Simulation summary

[GLLB-SC] trigonal ordered Cd0.5Zn0.5Te [P3m1, No. 156], (11-20) slab, film thickness 9.0 Å: calculated band gap E_g = 2.8 eV
[EAM (force field)] CoPdNi [P3m1], (11-20) surface, 5.3 Å film: surface energy σ = 1.9 J m-2
[r2SCAN+D3(BJ)] triclinic In4YGaAl6N12 [P1, No. 1]: calculated largest energy gap near the Fermi level = 2.078 eV, calculated occupied-unoccupied gap = 2.078 eV
[MACE-MPA-0 (machine-learned potential)] InAlBAs3 [P3m1]: formation energy = 0.0 eV per atom
[DFT (PBE)] monoclinic MgCu2TiO4 [C2/m, No. 12], (010) slab, film thickness 7.6 Å: surface energy σ = 0.9 J m-2
[DFT-LDA] tetragonal InPS4 [I-4, No. 82], neutral interstitial hydrogen atom, supercell size: 30 atoms (remark: doubtful): total magnetic moment per cell = 0.000 μB, maximum local spin moment = 0.000 μB
[r2SCAN meta-GGA] monoclinic InGa2AsP2 [Cc, No. 9]: electron band mass = 0.09 m_0
[r2SCAN meta-GGA] Sn2GeSiO8 [C2] (remark: doubtful): hole eff. mass (directional harmonic avg.) = 4.345 m_0
[WC] L10 CuNi [P4/mmm]: calculated band gap E_g = 0.0 eV
[DFT (PBE)] rhombohedral zinc silicon nitride [R3m, No. 160], carbon substitutional on nitrogen (next to 1 Si), 1 in every 14 substituted: substitution energy = 3.2 eV
[DFT (PBE)] SrIn2 [Cmcm], Y substituting for Sr, 1 in 8: lattice parameter a = 5.074 Å, b lattice parameter = 8.801 Å, cell length c = 8.023 Å, average of the 14 shortest interatomic distances from the doping site = 3.592 Å, atomic volume change ΔΩ/Ω_0 = -1.883 %
[WC] bcc molybdenum: density of states N(E) averaged over approximately E_F ± 0.4 eV = 0.653 states/eV per atom, directionally averaged bare plasma frequency = 8.530 eV, directionally averaged resistivity–mean free path product = 6.105 10⁻¹⁶ Ω m² [measured: plasma energy = 7.46 eV (by Drude fit to optical constants); Mo (Im-3m): product of resistivity and mean free path = 6.2 10⁻¹⁶ Ω m² (film, 295 K, by Fuchs' model, Fuchs-Sondheimer fit of resistivity against thickness)]
[HSE06@PBE] wurtzite germanium carbide [P63mc, No. 186], (10-10) slab, hydrogen-terminated film, 8.4 Å thick: calculated band gap E_g = 3.6 eV
[DFT-LDA] rhombohedral ordered Sn2.5Ge0.5C2 [R3m, No. 160], (11-20) slab, film thickness 3.7 Å: ionization energy = 5.2 eV
[DFT (PBEsol)] SnSi3Ge4 [P-43m], neutral Sn-on-Si antisite, 32-atom cell, from the pure elements: defect formation enthalpy ΔH_f = 0.1 eV
[AM05] monoclinic ordered Sn0.2Ge0.1Si0.7 [Cm, No. 8]: density of states N(E) averaged over approximately E_F ± 0.4 eV = 0.094 states/eV per atom
[rev-vdW-DF2] 2H-tungsten ditelluride, free-standing 2D crystal, 3-layer: mean nearest-neighbour (NN) spacing = 2.736 Å, z_max − z_min of the atomic positions = 17.73 Å, average layer-to-layer distance = 7.045 Å
[DFT (PBEsol)] tetragonal ordered Hf0.5Zr0.5S2 [I-4m2, No. 119] (remark: doubtful: it includes the strain energy of another functional's geometry): formation energy = -1.5 eV per atom
[r2SCAN+D3(BJ)] monoclinic HfZr5N6 [C2/m, No. 12], neutral native nitrogen interstitial, relative to the pure elements, supercell of 24 atoms (remark: doubtful: it includes the strain energy of another functional's geometry): defect formation enthalpy ΔH_f = 2.9 eV
[MACE-MPA-0 (machine-learned potential)] trigonal Hg3Mg3SeS5 [P31m, No. 157]: G_Hill = 14.86 GPa, Young's modulus (Voigt–Reuss–Hill average) = 40.57 GPa, maximum zone-centre vibrational frequency of the computational cell = 294.1 1/cm, alloy formation enthalpy from the P3m1 parent compounds HgMgS2 and HgMgSe2 = -4.217 meV per atom
[DFT (PBE)] rhombohedral ordered Ga0.4Al0.6As [R3m, No. 160], (11-20) slab, film thickness 4.1 Å: ionization energy = 5.5 eV
[DFT-LDA] monoclinic In2GaAl3Sb2As4 [Cm, No. 8]: hole eff. mass (directional harmonic avg.) = 0.069 m_0
[r2SCAN meta-GGA] monoclinic ordered Zr0.5Ti0.5O2 [P2/c, No. 13]: formation energy = -3.5 eV per atom [measured: ZrTiO4 (orthorhombic alpha-PbO2 type, disordered, Pbcn): formation enthalpy = -2015 kJ/mol (powder, 298 K, oxide-melt solution calorimetry with tabulated oxide enthalpies)]
[r2SCAN meta-GGA] monoclinic Ni3Al2Sb2 [Cm, No. 8], (010) slab, film thickness 3.9 Å: density of states N(E) averaged over approximately E_F ± 0.2 eV = 0.634 states/eV per atom
[r2SCAN meta-GGA] anhydrite (CaSO4) [Cmcm], (100) surface, 3.5 Å film: mean nearest-neighbour (NN) spacing = 1.623 Å, slab thickness between the outermost nuclei = 2.370 Å, shortest interatomic distance = 1.465 Å
[vdW-DF] tetragonal ordered Mn2RuSi0.5Ge0.5 [P-4m2, No. 115] (remark: doubtful): density of states N(E) averaged over approximately E_F ± 0.4 eV = 0.490 states/eV per atom, maximum local spin moment = 2.620 μB
[DFT (PBEsol)] rhombohedral ordered NiGe0.25Si0.75 [R3, No. 146]: formation energy = -0.4 eV per atom
[r2SCAN+rVV10] monoclinic NbMoS4 [Cm, No. 8], free-standing 2D crystal, layer number N = 1 (remark: doubtful: it includes the strain energy of another functional's geometry): formation energy = -1.1 eV per atom
[DFT-LDA] orthorhombic ordered Sn0.5Ge0.5 [Pmma, No. 51], (100) slab, hydrogen-terminated film, 10.8 Å thick: ionization energy = 4.5 eV
[PET-OMAD-S (machine-learned potential)] hexagonal HfTaN2 [P-6m2, No. 187]: volume per atom = 11 Å^3/atom
[DFT (PBE)] FeTeS [Pmn21], (010) surface, 9.6 Å film (remark: doubtful): electron work function = 4.8 eV
[DFT (PBE)] rhombohedral ordered LiTa0.5Nb0.5O3 [R-3, No. 148], molybdenum substitutional on niobium, 1 in every 4 substituted (remark: doubtful): substitution energy = 3.1 eV